B2 nickel monoaluminide, (110)-plane biaxial strain: +0.8% by PET-MAD-S 1.6 (machine-learned potential) → V/N 11.9 Å^3/atom [lab value: unstrained NiAl (Pm-3m): volume 11.96 Å³/atom (diffraction)]
MgZn3O4 (space group Cm), -0.5% axial strain in the [001] direction by DFT (PBEsol) → V/N 11.8 Å^3/atom
TiGe2O6 (space group C2) by MACE-MPA-0 (machine-learned potential) → V/N 16.3 Å^3/atom
rhombohedral BiAlO3 (space group R3c), (0001)-plane biaxial strain: -2% by r2SCAN meta-GGA → V/N 10.7 Å^3/atom
L10 NiFe (space group P4/mmm), +1.5% uniaxial strain along [001] by DFT (PBE) → V/N 11.4 Å^3/atom [lab value: unstrained NiFe (P4/mmm): volume 11.49 Å³/atom (diffraction)]
LiInC12 (space group P6/mmm) by r2SCAN meta-GGA (remark: doubtful: it relaxed to a cell whose proportions differ from the given one's by over 8%) → V/N 11.7 Å^3/atom
Re2WTiTe8 (space group Pm) by optB88-vdW → V/N 27.0 Å^3/atom
TiSnSi2O8 (space group Imm2) by rigid-ion Morse (force field) → V/N 9.8 Å^3/atom
CdSnP2 (cadmium tin phosphide) (space group R3m), -1.5% axial strain in the [0001] direction by DFT (PBE) → V/N 26.7 Å^3/atom
Fe4MnNi2 (space group R-3m) by DFT (PBE) → V/N 11.6 Å^3/atom
Cd3Br4Cl2 (space group P-1) by rev-vdW-DF2 → V/N 27.9 Å^3/atom
FeReO3F2 (space group Cmcm) by PBE+U → V/N 13.5 Å^3/atom
Pt2Al3 (space group P-3m1) by MACE-MPA-0 (machine-learned potential) → V/N 16.2 Å^3/atom
Sr2SbH (space group P4/mmm) by DFT (PBEsol) → V/N 29.2 Å^3/atom
4H-silicon carbide, P63mc starting geometry by r2SCAN+D4 → V/N 10.3 Å^3/atom [lab value: SiC (R3m): volume 10.33 Å³/atom (diffraction)]
Li4MnCo3O8 (space group R-3m) by PET-OMat-S (machine-learned potential) → V/N 8.4 Å^3/atom